First-principles data

- Cs1 O6 Sc1 Se2 (Pnma): r2SCAN+rVV10 volumetric mass density 4.28 g/cm^3, ΔE vs. competing phases -50 meV atom⁻¹, E_coh per atom 4.69 eV per atom
- MnZn5 (Cmmm): r2SCAN meta-GGA heat of formation -0.06 eV per atom
- (001) Mg2 Sc2 Y1 surface (Cmcm): DFT (PBEsol) (remark: perhaps lowered by a distortion) E_surf 1.09 J m⁻²
- CdAlSbTe (Pmn21): HSE06 hybrid DFT theoretical Eg (direct) 1.83 eV, theoretical electronic band gap Eg with SOC included 1.61 eV
- Ag2 Ge1 Mg1 S2 Se2 (C2): HSE06 hybrid DFT theoretical Eg (direct) 1.58 eV, theoretical electronic band gap Eg with SOC included 1.55 eV
- strontium germanate (P21/c): G₀W₀@r2SCAN bandgap calculated with G0W0 6.25 eV; vs observed: SrGeO3 (cubic perovskite, Pm-3m): band gap = 2.8 eV
- Al2 Gd1 Ni1 (Cmcm): r2SCAN meta-GGA shear modulus μ 53 GPa, Young's modulus 134 GPa
- Mg6 O8 Si1 (Fm-3m): DD-RSH-CAM theoretical minimum direct energy gap less the fundamental gap with the dielectric-dependent range-separated hybrid DD-RSH-CAM 0.02 eV
- Cs2 Hf1 Li2 Se4 (C222): G₀W₀@r2SCAN (with r2SCAN's spin-orbit coupling added) theoretical lowest direct G₀W₀ quasiparticle gap including SOC 4.69 eV, theoretical Eg,dir − Eg (G0W0+SOC) 0.32 eV
- Bi2O2Se (I4/mmm): HSEsol net spin moment 0.00 μB/atom
- Fe7Ni5 (Cmmm), (201) surface: r2SCAN meta-GGA E_surf 2.29 J m⁻²
- Bi1 Ca1 O6 Sr1 Tb1 (P-1): r2SCAN+rVV10, without spin-orbit coupling, averaged at 300 K, over all directions average hole effective mass 3.24 m₀
- RuSi2 (Cmce): DD-r2SCANH with spin-orbit coupling energy by which the lowest direct gap exceeds the band gap with the DD-r2SCANH functional 0.00 eV
- Au1 Nb2 Ta1 (Cmmm): r2SCAN meta-GGA net spin moment 0.00 μB/atom
- CuAuTe4 (P2/c), (010) surface: r2SCAN+rVV10 E_surf 0.39 J m⁻²
- ordered Cd0.8Zn0.2Se (I-4): HSE06 hybrid DFT volume 27.7 Å3/atom
- TbNiGe2 (Cmcm): r2SCAN meta-GGA shear modulus μ 48 GPa, Young's modulus 125 GPa
- Ni8 Si2 Zn1 (Immm): r2SCAN meta-GGA heat of formation -0.32 eV per atom
- Pt3B (P6/mmm): r2SCAN meta-GGA net spin moment 0.00 μB/atom
- Ge3 La8 S1 Te4 (R-3m): r2SCAN+rVV10 net spin moment 0.00 μB/atom
- Ca7 Ge1 O48 Pd8 Te8 (P3): r2SCAN meta-GGA heat of formation -1.43 eV per atom
- Rb2Ca(CO3)2 (R-3m): r2SCAN+rVV10 bulk modulus B0 52 GPa
- Cu1 In1 Se4 Sn1 (I-4), neutral vacancy on the In sublattice (V_In): r2SCAN meta-GGA change in total cell magnetization due to one vacancy 2.91 μB
- Cs1 Cu2 In9 (P6/mmm): r2SCAN+rVV10 shear modulus μ 9 GPa, Young's modulus 25 GPa